DFT results

TaNbCN in Pm, no. 6 was studied in DFT-PBEsol, where its lattice parameter a equals 5.150 angstrom, its b equals 2.852 angstrom, its lattice constant c equals 5.966 angstrom, its calculated density equals 11.36 g/cc, its average nearest-neighbor distance equals 2.222 angstrom and its β (conventional cell) equals 90.01 degrees.
SrNaInHg in P4/nmm, no. 129 (1 + 1 superlattice) was studied in DFT (r2SCAN), where its calculated density equals 6.058 g/cc, its average nearest-neighbor distance equals 3.338 angstrom, its lattice parameter a equals 5.372 angstrom, its lattice constant c equals 8.092 angstrom, its mean nearest-neighbour (NN) distance of indium for a coordination number of 8 equals 3.386 angstrom and its mean nearest-neighbour (NN) distance of mercury for a coordination number of 8 equals 3.341 angstrom.
A free-standing 2D crystal of PtSSe (two layers, parallel, Se over Se) was studied in PBE+D3(BJ) (remark: doubtful), where its electron affinity χ equals 5.3 eV.
Within DFT-PBEsol, Zr3Nb3Hg2 in R-3 (2 + 2 superlattice) is found to have a calculated density of 10.19 g/cc, an average nearest-neighbor distance of 2.705 angstrom, a lattice parameter a of 7.595 angstrom, a lattice constant c of 18.65 angstrom, a mean nearest-neighbour (NN) distance of zirconium for a coordination number of 14 of 3.145 angstrom and a mean nearest-neighbour (NN) distance of niobium for a coordination number of 14 of 3.105 angstrom.
Within DFT-PBE, PdPtNi2Zn4 in Pmmm, no. 47 (2 + 2 superlattice) is found to have a calculated electronic band gap of 0.0 eV.
Within DFT-PBEsol, ordered Zn0.25Cd0.25Hg0.5S in Pm, no. 6 (2 + 2 superlattice) is found to have a calculated density of 6.215 g/cc, an average nearest-neighbor distance of 2.441 angstrom, a lattice parameter a of 7.033 angstrom, a b of 4.044 angstrom, a lattice constant c of 13.29 angstrom and a β (conventional cell) of 90.20 degrees.
Sc2Nb2AuAg in Cm, no. 8 was studied in DFT (r2SCAN) (remark: doubtful: it includes the strain energy of another functional's geometry), where its E_f equals -0.1 eV/atom.
AlGaNP in Pm, no. 6 (1 + 1 superlattice) was studied in DFT-PBE, where its mean nearest-neighbor distance dNN(Al) equals 1.967 angstrom and its mean nearest-neighbor distance dNN(Ga) equals 2.069 angstrom.
Within rev-vdW-DF2, MoReS2TeSe in Pm, no. 6 (1 + 1 superlattice) is found to have a density of states within about 0.4 eV of the Fermi energy of 0.433 states/eV per atom.
PdPtGeSi in Pm (1 + 1 superlattice) was studied in DFT (r2SCAN), where its mean nearest-neighbour (NN) distance of platinum for a coordination number of 10 equals 2.709 angstrom and its mean nearest-neighbour (NN) distance of palladium for a coordination number of 10 equals 2.712 angstrom.
A sheet of SnS2 was studied in PBE+D3(BJ), where its ionization energy equals 6.7 eV.
A free-standing 2D crystal of WS2 (tungsten disulphide) (two layers, turned 180°, S over W) was studied in DFT-PBE, where its electron affinity χ equals 3.7 eV.
Pd3CoS2Te2 in P3m1, no. 156 was studied in DFT-PBE, where its cell volume per atom equals 18 Å3/atom.
Within HSE06+D3(BJ), Na6BiP in P-6m2, no. 187 (1 + 1 superlattice) is found to have a calculated electronic band gap of 0.4 eV.
Ta2W2CN in P2/m was studied in DFT (r2SCAN), where its E_f equals -0.4 eV/atom.
3C-elemental silver was studied in MACE-MPA-0 (machine-learned potential), where its cell volume per atom equals 18 Å3/atom. In experiments on Ag (Fm-3m), the volume is 17.05 Å³/atom (293 K, diffraction).